DFT results

SrCa3Ge2 (Pmc21), (110) surface, 12.8 Å film by HSE06 hybrid DFT => conduction band minimum below the vacuum level 1.99 eV
CsICl6 (R-3m) by DFT-LDA (remark: doubtful) => electron effective mass m* 0.49 mₑ
Sc2SbS (R3m), (11-20) slab, 9.3 Å thick by HSEsol => calculated band gap E_g 0.00 eV
Ga5SnP2As2Sb2 (P1), near configuration by r2SCAN meta-GGA (remark: doubtful) => energy of the pair relative to the two isolated defects -0.203 eV
Mn2Hg5, (100) surface slab, around 10 angstroms thick, outermost mercury swapped out for cadmium by GGA-PBEsol => electronic density of states near the Fermi level (within about 0.2 eV) 0.647 states/eV per atom, spin polarization ratio near the Fermi energy -44.48 %, largest local spin magnetic moment μ_spin 3.929 μ_B
SrCuNiF6 (C2), (100) slab, 5.4 Å thick by r²SCAN+rVV10 => magnetic moment per atom 0.33 μB per atom
thiogallate-type CdAl2S4, Ge substituting for Al (GeAl) (site 2 of 2), 1 of 10 replaced by r2SCAN meta-GGA => calculated max. energy gap near E_F 1.968 eV, calculated occupied-unoccupied gap 0.354 eV; vs observed: undoped CdAl2S4 (tetragonal, I-4): band gap = 4.2 eV (approximate)
Y2Ti2O5S2 (I4/mmm) by r²SCAN+rVV10 => calculated smallest valence-to-conduction band gap at the same k-point 1.132 eV; vs observed: band gap = 1.9 eV (Ruddlesden-Popper type layered perovskite, tetragonal, powder, UV-vis diffuse reflectance spectroscopy)
Pt2Sn3 (R-3c), (11-20) slab, 10.2 Å thick by MACE-MPA-0 (machine-learned potential) => surface energy γ 0.80 J/m2
Ba3Zn4Si4 (C2/m), Al substituting for Zn (4-fold site), 1 in 12 by GGA-PBEsol => electronic density of states near the Fermi level (within about 0.4 eV) 0.371 states/eV per atom
MnAu5In (P4/mmm), neutral In vacancy (VIn), vs. pure elements, 28 atoms/cell by GGA-PBEsol => formation energy 1.68 eV
CdInPSe (R3m), (11-20) slab, 6.3 Å thick by GGA-PBEsol => surface energy γ 0.54 J/m2
Sr2Ni2Sn2N (C2/m), (010) slab, 6.2 Å thick by r2SCAN meta-GGA => electron work function 3.54 eV
Zr6Ti12O (R-3m), (0001) slab, 9.6 Å thick by GGA-PBEsol => electron work function 4.41 eV
ScSbTe (Pnma), (010) slab, 8.1 Å thick by r2SCAN meta-GGA => average nearest-neighbor distance 2.904 angstrom, film thickness t from the outermost nuclear positions 7.019 angstrom, minimum nearest-neighbour distance 2.844 angstrom
HfZrSn (P31m), Ti substituting for Hf (TiHf), 1 of 9 replaced by SOGGA => ΔE_sub -0.04 eV
Cd4Al6O12S (I-43m), neutral Cd vacancy (VCd), vs. pure elements, 46 atoms/cell by MS0 (remark: doubtful: it includes the strain energy of another functional's geometry) => formation energy 5.95 eV
Ga2AlSb3 (P31m), Sn substituting for Al (SnAl), 1 of 6 replaced by r2SCAN meta-GGA (remark: doubtful) => ΔE_sub 1.13 eV
Pt5InBi (P4/mmm), neutral Pt vacancy (VPt) (10-fold site), 28-site supercell by r²SCAN+SOC => electronic density of states near the Fermi level (within about 0.4 eV) 0.390 states/eV per atom
ordered Hg0.6Zn0.4Se (Cm), Ag substituting for Hg (AgHg) (site 2 of 3), 1 of 9 replaced by optB86b-vdW (remark: doubtful) => net spin magnetisation per cell 0.000 μ_B, largest local spin magnetic moment μ_spin 0.000 μ_B
LiBaP (P-6m2), Sc substituting for Ba (ScBa), 1 of 8 replaced by HSE06 hybrid DFT => calculated max. energy gap near E_F 1.063 eV, calculated occupied-unoccupied gap 0.000 eV, net spin magnetisation per cell 1 μ_B, largest local spin magnetic moment μ_spin 0.328 μ_B
LiMgCl2Br (P21/m), (100) surface, 12.5 Å film by r²SCAN+rVV10 => conduction band minimum below the vacuum level 1.99 eV
TaNbMo2C3 (R3m), neutral Nb vacancy (VNb), 28-site supercell by GGA-PBEsol => electronic density of states near the Fermi level (within about 0.4 eV) 0.402 states/eV per atom
TiCoAl2 (R-3m), (11-20) surface, 8.3 Å film by EAM (force field) => surface energy γ 1.29 J/m2
CoSe, S substituting for Se in a sheet, 1 in 18 by SOGGA => ΔE_sub -0.56 eV
PdZn3 (I4/mmm) by r2SCAN meta-GGA => mean atomic volume 13.9 Å³ per atom
Au8Cu4Bi (C2/m), Cd substituting for Au (CdAu) (14-fold site), 1 of 16 replaced by r2SCAN meta-GGA => unit-cell parameter a 10.57 angstrom, lattice parameter b 9.131 angstrom, lattice constant c 5.224 angstrom, ⟨d_NN⟩ (dopant site, 14-fold coordination) 3.015 angstrom, lattice volume change on a per-atom basis 0.608 %
MnAgIn2Se4 (I-42m) by r2SCAN meta-GGA => magnetic moment per atom 0.54 μB per atom
GeSbTe3 (P21/m), atomically thin sheet, 2-layer by HSE06 hybrid DFT (remark: doubtful) => electronic density of states near the Fermi level (within about 0.2 eV) 0.445 states/eV per atom
Y4Al2O, (100) surface slab, ca. 11 Å thick, in the ordered crystal's own setting, outermost Y sites occupied by In by HSE06 hybrid DFT => electron work function 3.46 eV
RbNaZnS2 (C2/c) by HSE06 hybrid DFT => heat of formation -1.12 eV atom⁻¹
CaZrGe2O7 (C2) by WC => directional harmonic mean hole mass ⟨1/m_h*⟩⁻¹ 2.173 mₑ